Calculated properties

triclinic Zr2TiHfO8 [P-1, no. 2] by SevenNet-0 (machine-learned potential) → mean atomic volume 12.5 Å^3/atom
alpha-beryllia by SevenNet-0 (machine-learned potential) → mean atomic volume 7.0 Å^3/atom [observed: volume 6.90 Å³/atom (diffraction)]
hexagonal FeZr6S2 [P-62m, no. 189] by LDA → mean atomic volume 17.2 Å^3/atom
orthorhombic SnCa3H2 [Cmcm, no. 63] by GGA-PBEsol → mean atomic volume 21.3 Å^3/atom [observed: volume 21.93 Å³/atom (296 K, diffraction)]
tetragonal In4Tl4ICl3Br4 [I4mm, no. 107] by LDA → mean atomic volume 28.0 Å^3/atom
cubic In4CdZnS8 [F-43m, no. 216] by PBEsol+D3 → mean atomic volume 21.4 Å^3/atom
orthorhombic Ti2SO3 [Amm2, no. 38] by GGA-PBEsol → mean atomic volume 12.1 Å^3/atom
diyttrium carbide electride [R-3m, no. 166] by PET-OMAD-S (machine-learned potential) → mean atomic volume 22.2 Å^3/atom [observed: volume 22.71 Å³/atom (diffraction)]
wulfenite (PbMoO4) [I41/a] by GGA-PBEsol → mean atomic volume 14.7 Å^3/atom [observed: volume 14.88 Å³/atom (diffraction)]
Th4AsP3 [Im-3m] by r²SCAN → mean atomic volume 23.0 Å^3/atom
ZrSeTe [P3m1] by PBE+D3(BJ) → mean atomic volume 26.5 Å^3/atom
monoclinic VCa2N3 [C2/c, no. 15] by CHGNet 0.3.0 (machine-learned potential) → mean atomic volume 14.3 Å^3/atom [observed: volume 14.09 Å³/atom (293 K, diffraction)]
Ti4C3N [Pm-3m] by AM05 → mean atomic volume 9.7 Å^3/atom
rhombohedral CaMgSi2O6 (calcium magnesium metasilicate) [R-3, no. 148] by GGA-PBEsol → mean atomic volume 11.2 Å^3/atom [observed: CaMgSi2O6 (C2/c): volume 10.96 Å³/atom (297 K, diffraction)]
Cd3HgSeTe3 [R3m] by Stillinger-Weber (force field) → mean atomic volume 32.3 Å^3/atom
MnCuCdAl [P4mm] by MACE-MPA-0 (machine-learned potential) → mean atomic volume 15.0 Å^3/atom